{"formula": "orthorhombic HfZrCoNi", "sg": "No. 38", "case": "+1% biaxial strain in the (001) plane", "xc": "PBEsol", "remark": "without LO-TO splitting", "highest zone-center phonon frequency [cm-1]": 221}
{"formula": "ε-CoSi", "case": "+3% uniaxial strain along [111], other dimensions held", "xc": "r2SCAN", "remark": "without LO-TO splitting", "highest zone-center phonon frequency [cm-1]": 425, "expt.": "unstrained CoSi (P213): highest zone-centre phonon = 420 cm⁻¹ (single crystal, infrared reflectivity)"}
{"formula": "WTiS2Se2", "sg": "P-6m2", "xc": "HSE06+D3(BJ)", "remark": "without LO-TO splitting", "highest zone-center phonon frequency [cm-1]": 442}
{"formula": "CdGa2O4", "sg": "P-42m", "case": "-1.2% biaxial strain in the (001) plane", "xc": "r2SCAN", "remark": "without LO-TO splitting", "highest zone-center phonon frequency [cm-1]": 690}
{"formula": "rhombohedral Ge₃C", "sg": "No. 166", "case": "+2.4% biaxial strain in the (0001) plane", "xc": "GFN1-xTB (tight binding)", "remark": "without LO-TO splitting", "highest zone-center phonon frequency [cm-1]": 540}
{"formula": "cubic Ca₆ZrSe₈", "sg": "No. 225", "case": "-2.25% biaxial strain in the (001) plane, other dimensions held", "xc": "r2SCAN", "remark": "without LO-TO splitting", "highest zone-center phonon frequency [cm-1]": 277}
{"formula": "orthorhombic Cu₂SiO₃", "sg": "No. 44", "xc": "PBEsol", "remark": "without LO-TO splitting", "highest zone-center phonon frequency [cm-1]": 944}
{"formula": "TiSi2-type RuAl₂", "case": "-0.75% uniaxial strain along [010]", "xc": "PBEsol", "remark": "without LO-TO splitting", "highest zone-center phonon frequency [cm-1]": 469}
{"formula": "hexagonal Ti₃C₂Ta", "sg": "No. 194", "xc": "HISS", "remark": "without LO-TO splitting", "highest zone-center phonon frequency [cm-1]": 715}
{"formula": "B3P2Sb", "sg": "Imm2", "xc": "PET-OMAD-S (machine-learned potential)", "remark": "without LO-TO splitting", "highest zone-center phonon frequency [cm-1]": 775}
{"formula": "Au2TiAl", "sg": "Fm-3m", "xc": "EAM (force field)", "remark": "without LO-TO splitting", "highest zone-center phonon frequency [cm-1]": 203}
{"formula": "rhombohedral TiSTe", "sg": "No. 166", "xc": "r2SCAN+D3(BJ)", "remark": "without LO-TO splitting", "highest zone-center phonon frequency [cm-1]": 360}
{"formula": "triclinic ZnCdAl₂Br₈", "sg": "No. 1", "xc": "SevenNet-l3i5+D3(BJ) (machine-learned potential)", "remark": "without LO-TO splitting", "highest zone-center phonon frequency [cm-1]": 427}
{"formula": "tetragonal ZrRhAu₂", "sg": "No. 123", "xc": "HISS", "remark": "without LO-TO splitting", "highest zone-center phonon frequency [cm-1]": 185}
{"formula": "tetragonal CdAs₂", "sg": "No. 98", "case": "+1.6% uniaxial strain along [001], other dimensions held", "xc": "LDA", "remark": "without LO-TO splitting", "highest zone-center phonon frequency [cm-1]": 254}
{"formula": "ZnAl2B6", "sg": "P6/mmm", "xc": "PBEsol", "remark": "without LO-TO splitting", "highest zone-center phonon frequency [cm-1]": 950}
{"formula": "trigonal HfMoPtS₆", "sg": "No. 156", "xc": "rVV10", "remark": "without LO-TO splitting", "highest zone-center phonon frequency [cm-1]": 335}
{"formula": "rhombohedral Hg₂SeTe", "sg": "No. 160", "xc": "PET-OMat-S (machine-learned potential)", "remark": "without LO-TO splitting", "highest zone-center phonon frequency [cm-1]": 156}
{"formula": "monoclinic Zn₆S₅Te", "sg": "No. 8", "case": "-1% uniaxial strain along [010]", "xc": "r2SCAN", "remark": "without LO-TO splitting", "highest zone-center phonon frequency [cm-1]": 338}
{"formula": "rhombohedral TlBiS₂", "sg": "No. 160", "case": "on the lattice of TlBiSe2", "xc": "PBEsol", "remark": "without LO-TO splitting", "highest zone-center phonon frequency [cm-1]": 224}
{"formula": "tetragonal K₂RuClBr₅", "sg": "No. 107", "xc": "r2SCAN", "remark": "doubtful: it relaxed to a cell whose proportions differ from the given one's by over 8%; without LO-TO splitting", "highest zone-center phonon frequency [cm-1]": 318}
{"formula": "monoclinic Sc₃SeS", "sg": "No. 10", "xc": "PBEsol", "remark": "without LO-TO splitting", "highest zone-center phonon frequency [cm-1]": 325}
{"formula": "tetragonal CaMg₂Ag₂", "sg": "No. 139", "xc": "PET-OMat-S (machine-learned potential)", "remark": "without LO-TO splitting", "highest zone-center phonon frequency [cm-1]": 257}
{"formula": "PtNb2S4Se2", "sg": "C2/m", "xc": "rVV10", "remark": "without LO-TO splitting", "highest zone-center phonon frequency [cm-1]": 358}